compound & symmetry & system & functional & volume per atom [Å3/atom] & measured \\
\hline
Ag$_3$Sr$_7$ & P6$_3$mc, No. 186 & - & r²SCAN & 40.7 & - \\
Sc$_3$Se$_2$Te$_2$ & C2/m, No. 12 & - & r²SCAN & 25.5 & - \\
BaO$_3$Ta & Pm-3m, No. 221 & - & r²SCANh & 13.6 & - \\
Li2SeO4 & P21/c & - & r²SCAN+rVV10 & 9.4 & Li2SeO4 (R-3): volume = 12.41 Å³/atom (diffraction) \\
Zr2ZnC & P63/mmc & - & r²SCAN & 17.1 & - \\
Hf3Se2 & I4/mmm & - & r²SCAN+D4 & 21.5 & - \\
Cd$_3$Ti$_4$ & I4/mmm, No. 139 & - & r²SCAN & 18.5 & - \\
TaS2 & P63mc & - & vdW-DF3-opt2 & 19.0 & TaS2 (Fmm2): volume = 35.06 Å³/atom (diffraction) \\
Sc2TiO5 & Cmc21 & - & r²SCAN+U & 12.5 & - \\
Sc2Cu17 & R-3m & - & r²SCAN & 12.9 & - \\
GaSc$_4$Zn$_3$ & R-3m, No. 166 & - & r²SCAN & 18.5 & - \\
P$_2$Pd$_2$Zr & I4/mmm, No. 139 & - & r²SCAN & 15.4 & - \\
Na$_2$Ni$_3$O$_5$ & P-1, No. 2 & - & r²SCAN+U & 9.6 & - \\
InNb$_3$O$_9$ & P2$_1$, No. 4 & - & r²SCAN+rVV10 & 11.9 & - \\
Au$_2$O$_3$ & Fdd2, No. 43 & spin polarisation off & r²SCAN0 & 12.9 & Au2O3 (Fdd2): volume = 12.95 Å³/atom (diffraction) \\
K2NiF4-type Ba2RuO4 & I4/mmm & - & vdW-DF-cx & 14.8 & - \\
Al2SiSe & I-42d & - & rev-vdW-DF2 & 23.7 & - \\
C$_3$TlZr$_4$ & R-3m, No. 166 & - & r²SCAN & 15.8 & - \\
trirutile Cr$_2$O$_6$W & - & - & r²SCAN & 10.3 & volume = 10.28 Å³/atom (diffraction) \\
ordered Ge$_{0.5}$Si$_{0.5}$O$_2$ & P3$_1$21, No. 152 & - & r²SCAN & 13.0 & - \\
Cu$_2$S$_2$SiTe$_2$Zn & C2, No. 5 & - & r²SCAN & 21.9 & - \\
zinc-blende CdSe & F-43m & - & r²SCAN+rVV10 & 28.4 & CdSe (P63mc): volume = 28.05 Å³/atom (diffraction) \\
GeTeZr$_2$ & R3m, No. 160 & - & r²SCAN & 22.7 & - \\
B$_6$CaO$_{18}$SnSr$_6$ & R-3, No. 148 & - & r²SCANh & 12.5 & - \\
ordered CuAlTe$_{1.5}$S$_{0.5}$ & C2, No. 5 & - & r²SCAN+rVV10 & 24.5 & - \\
Ca$_2$In$_2$S$_5$ & Pnma, No. 62 & - & r²SCAN & 22.8 & - \\
Ho2Pt8B & Amm2 & - & r²SCAN & 17.0 & - \\
Cs$_2$KO$_8$Ta & I-42m, No. 121 & - & r²SCAN & 17.8 & - \\
ordered Mg$_{0.2}$Zn$_{0.8}$O & P3m1, No. 156 & - & HSE & 11.9 & - \\
GeO2 & Fdd2 & - & r²SCAN+rVV10 & 15.3 & GeO2 (P42/mnm): volume = 9.26 Å³/atom (diffraction) \\
NaO$_{14}$Sb$_2$Sm$_3$Ti$_2$ & P2/c, No. 13 & - & r²SCAN & 12.5 & - \\
AlNOZn & Pca2$_1$, No. 29 & - & HSE06+D3 & 10.8 & - \\